[HSE] perovskite potassium tantalum oxide, -1.2% uniaxial strain along [001]: computed smallest direct gap = 4.225 eV [expt.: unstrained KTaO3 (Pm-3m): smallest direct gap 4.35 eV (single crystal, spectroscopic ellipsometry)]
[GGA-PBEsol] HgCd3Se2Te2 in Amm2: shear modulus (Hill average) = 14.00 GPa, Young's modulus (Hill average) = 38.12 GPa, Poisson's ratio (Hill average) = 0.362, longitudinal speed of sound in a polycrystal = 3.195 km/s, transverse speed of sound in a polycrystal = 1.488 km/s, elastic Debye temperature = 158.4 K